Simulation summary

When ordered Hg₀.₂₅Mg₀.₇₅S₀.₅Se₀.₅ (space group Pmm2, no. 25) is calculated with GGA-PBEsol, the average electron effective mass is 0.18 m_e.
We ran PET-OMAD-S (machine-learned potential) on NbTiWSi₆ (space group P2, no. 3) and found that its Hill-averaged shear modulus GH is 123.0 GPa, its Hill-averaged Young's modulus is 297.3 GPa, its Poisson's ratio (Voigt–Reuss–Hill average) is 0.208, its longitudinal wave speed cL in a polycrystal is 7.114 km s⁻¹, its transverse sound velocity vt of the polycrystalline aggregate is 4.318 km s⁻¹ and its ΘD (elastic) is 592.4 K.
We ran DFT-LDA on ordered Zn₀.₂₅Hg₀.₇₅S (space group Amm2, no. 38) (remark: without LO-TO splitting) and found that its highest phonon wavenumber at q = 0 (without LO–TO splitting) is 322 cm⁻¹.
When BaAu₂Ga (space group R3̄m, no. 166) is calculated with GGA-PBEsol, the ΔEf is -0.6 eV/atom.
We ran WC on GaNbO₄ (space group I4̄, no. 82) (-1% strain applied along the [110] axis) and found that its calculated direct gap Eg,dir is 4.893 eV.
When Cu2GaBTe4 (space group I-4) is calculated with r2SCAN meta-GGA (remark: without LO-TO splitting), the highest phonon wavenumber at q = 0 (without LO–TO splitting) is 481 cm⁻¹.
We ran rVV10 on ordered GaI₀.₅Br₁.₅ (space group Cm, no. 8) and found that its cell volume per atom is 35 A^3/atom.
We ran N12-SX on SrCaAuSb (space group F4̄3m, no. 216) and found that its cell volume per atom is 28 A^3/atom.
When K₅H₄Cl (space group Immm, no. 71) is calculated with PBEsol+D3, the calculated band gap Eg is 3.5 eV.
We ran PET-OMAD-S (machine-learned potential) on Co₂AlSi₂ (space group P3̄m1, no. 164) and found that its cell volume per atom is 12 A^3/atom.
We ran DFT-LDA on Sn₃NO₄F₃ (space group R3, no. 146) (at 10 GPa) and found that its cell volume per atom is 12 A^3/atom.
We ran r2SCAN meta-GGA on Cd₃In₂GaSb₃S₃ (space group Cm, no. 8) and found that its cell volume per atom is 29 A^3/atom.
When Zn₆S₃Te₂Se (space group C2, no. 5) is calculated with PET-OMat-S (machine-learned potential), the Hill-averaged shear modulus GH is 27.07 GPa, the Hill-averaged Young's modulus is 69.77 GPa, the maximum zone-centre phonon frequency ω_max of the modelled cell is 272.8 cm⁻¹, the energy of mixing ΔE_mix (reference states: Zn₂STe and Zn₂SSe, both in space group P4̄m2) is 4.062 meV per atom, the Poisson's ratio (Voigt–Reuss–Hill average) is 0.289 and the longitudinal wave speed cL in a polycrystal is 4.358 km s⁻¹.
When ordered NaCd₀.₅Zn₀.₅F₃ (space group Fm3̄m, no. 225) is calculated with GGA-PBEsol (remark: doubtful), the harmonic mean of the directional hole effective masses is 1.013 m_e.
We ran BEEF-vdW on Ca₃In₂Sn (space group Cmmm, no. 65) and found that its ΔEf is -0.5 eV/atom.
When ordered Ba₀.₅Sr₀.₅PtGe₃ (space group Amm2, no. 38) is calculated with HISS, the mean density of states in a window of roughly ±0.2 eV centred on EF is 0.282 states/eV per atom.
We ran PET-OMat-S (machine-learned potential) on HfZr₂RuN₄ (space group I4/mmm, no. 139) and found that its min. optical phonon freq. at Γ (imag. as negative) is -105.6 cm⁻¹.
We ran HSE06 hybrid DFT on stannite Cu₂CdSiTe₄ (-1% strain applied along the [100] axis) and found that its min. optical phonon freq. at Γ (imag. as negative) is 44.77 cm⁻¹.
We ran vdW-DF3-opt2 on PtSiGe (space group Pmn2₁, no. 31) and found that its ΔEf is -0.4 eV/atom.
When ordered Hg₀.₅Cd₀.₅S₀.₅Te₀.₅ (space group P3m1, no. 156) is calculated with PET-OMAD-S (machine-learned potential), the min. optical phonon freq. at Γ (imag. as negative) is 17.09 cm⁻¹.
We ran PET-OMAD-S (machine-learned potential) on Sr₂BaPbS₄ (space group P2/m, no. 10) (remark: without LO-TO splitting) and found that its highest phonon wavenumber at q = 0 (without LO–TO splitting) is 242 cm⁻¹.
When Mg₄La₅Y₃ (space group I4/mmm, no. 139) is calculated with GGA-PBEsol, the ΔEf is -0.1 eV/atom.
We ran LC-ωPBE on GaBNAs (space group P6̄m2, no. 187) (-3% biaxial strain parallel to (0001), zero out-of-plane strain) and found that its calculated band gap Eg is 4.1 eV.
When Zn₂HfO₄ (space group Pbam, no. 55) is calculated with MS1, the harmonic mean of the directional hole effective masses is 1.458 m_e.
We ran DFT-LDA on TlIrS2 (space group R-3m) and found that its ΔEf is -0.5 eV/atom.
When Cu2VS4 (space group P-42m) (+1.6% biaxial strain in the (001) plane) is calculated with r2SCAN+D3(BJ), the min. optical phonon freq. at Γ (imag. as negative) is 82.80 cm⁻¹.
We ran evGW0@r2SCAN on Ag₂Se (space group Cmcm, no. 63) (lattice parameters set to Ag₂S values) and found that its calculated band gap Eg is 1.3 eV. As measured, unstrained Ag2Se (orthorhombic, P212121) has a band gap of 0.15 eV.
When ScFeO₃ (space group Amm2, no. 38) is calculated with HSE06 hybrid DFT (remark: not the ground state), the calculated band gap Eg is 2.6 eV.
We ran mBEEF on LuAl₂Si₂ (space group P3̄m1, no. 164) (-0.8% (0001) biaxial strain) and found that its cell volume per atom is 19 A^3/atom.
When AgLi₂AsS₄ (space group I4̄2m, no. 121) is calculated with GGA-PBEsol, the min. optical phonon freq. at Γ (imag. as negative) is 48.79 cm⁻¹, the mean electronic dielectric constant ε∞ is 6.514, the average κL at 300 K is 1.843 W/mK, the basal-plane (⊥ c) lattice thermal conductivity at T = 300 K is 2.061 W/mK, the direction-averaged lattice contribution to the thermal conductivity at 300 K with every element isotopically pure is 1.850 W/mK and the orientationally averaged refractive index in the long-wavelength limit is 2.552.
We ran r2SCAN meta-GGA on YAgOTe (space group R3̄m, no. 166) (remark: without LO-TO splitting) and found that its highest phonon wavenumber at q = 0 (without LO–TO splitting) is 496 cm⁻¹.
We ran HSEsol+SOC on BaAg₅ (space group P6/mmm, no. 191) and found that its cell volume per atom is 22 A^3/atom. Measurements on it find a volume of 21.94 Å³/atom (diffraction).